1. BiKTl2 (#225): r²SCAN magnetic moment per atom 0.00 μB per atom
2. potassium bromate (#160): r2SCAN+rVV10 pressure dependence of the mean index of refraction d⟨n⟩/dP 31.27 10⁻³ per GPa, largest stress-optical coefficient 16.5 per TPa, max. AOFM for longitudinal acoustic waves 39.76 10⁻¹⁵ s³/kg, max. Brillouin FOM (n⁷p²/ρv) 653.1 10⁻⁹ m² s/kg
3. AsHg2I2Li (#122): r2SCAN+rVV10 largest principal effective mass of holes 1.43 m0, splitting between the top two valence bands at the VBM 0.00 eV, minimum energy separation to the next conduction band for states near the CBM 2.69 eV, minimum splitting between the top two valence bands near the VBM 0.00 eV, energy separation between the CBM and the opposite-spin conduction band edge 0.00 eV, absolute VBM offset between spin channels 0.00 eV
4. Be10P2Se7 (#156): r2SCAN+rVV10 E_form -0.77 eV per atom
5. Gd2NpO6 (Immm): r²SCAN (remark: the magnetic order is undecided) magnetic moment per atom 1.67 μB per atom
6. Ba2O6PoTi (#148): r²SCAN electron band mass 1.94 m0
7. Ga2IrMg (#136): GGA-PBE atomic volume 18.6 Å3/atom
8. As2LiPd2Y (#164): r²SCAN calculated bandgap energy 0.00 eV
9. Ca4Al6O13 (I-43m): r²SCAN E_form -3.28 eV per atom
10. AuBaBiO2 (#63): r²SCAN static dielectric constant ε0 14.1
11. B2 PdAl (Pm-3m): r2SCAN+rVV10, for the best-conducting or the mean polarisation energy of the first plasmon for the polarisation of highest conductivity or averaged over polarisations 2.39 eV
12. trisodium trithioarsenite (#161): r²SCAN atomic volume 22.1 Å3/atom [experiment: Na3AsS3 (P213): volume = 22.45 Å³/atom (diffraction)]